Simulation summary

rhombohedral K3PoSe3Ta in R3m, No. 160; HSE; theoretical minimum direct energy gap: 2.63 eV; theoretical band gap with SOC: 2.17 eV; theoretical SOC-corrected minimum direct gap: 2.17 eV
tetragonal Cu2Gd2O2SSe in P4mm, No. 99; HSE; theoretical minimum direct energy gap: 2.53 eV
monoclinic Co2F7KTl2 in C2, No. 5; HSE; theoretical minimum direct energy gap: 4.24 eV; theoretical band gap with SOC: 4.04 eV
orthorhombic AgScSe3Sn in Cmcm, No. 63; HSE; theoretical minimum direct energy gap: 1.82 eV; theoretical band gap with SOC: 1.32 eV; theoretical SOC-corrected minimum direct gap: 1.76 eV
hexagonal Cl2Eu7H12 in P-6, No. 174; HSE; theoretical minimum direct energy gap: 2.33 eV
monoclinic CuFeCm2O6 in P21/c, No. 14; r²SCAN+U; theoretical minimum direct energy gap: 0.73 eV; theoretical band gap with SOC: 0.35 eV
orthorhombic NbPt2ScSn2 in Pmn21, No. 31; HSE; theoretical minimum direct energy gap: 1.18 eV; theoretical band gap with SOC: 0.88 eV; theoretical SOC-corrected minimum direct gap: 1.12 eV
monoclinic calcium dichromate (CaCr2O7) in P21, No. 4; HSE; theoretical minimum direct energy gap: 3.74 eV; theoretical band gap with SOC: 3.71 eV
Li4NiWO6 in C2; HSE; theoretical minimum direct energy gap: 3.99 eV; theoretical band gap with SOC: 3.87 eV
KAgZnS2 in Cmme; HSE; theoretical minimum direct energy gap: 2.73 eV; theoretical band gap with SOC: 2.73 eV
orthorhombic Ag2GeS4Sr in I222, No. 23; HSE; theoretical minimum direct energy gap: 1.66 eV; theoretical band gap with SOC: 1.40 eV [expt.: Ag2GeS4Sr (tetragonal Ag2BaGeS4 type, I-42m): band gap = 1.73 eV (powder, diffuse reflectance)]
monoclinic Ac2MnO6Zn in C2/m, No. 12; HSE; theoretical minimum direct energy gap: 3.57 eV; theoretical band gap with SOC: 3.14 eV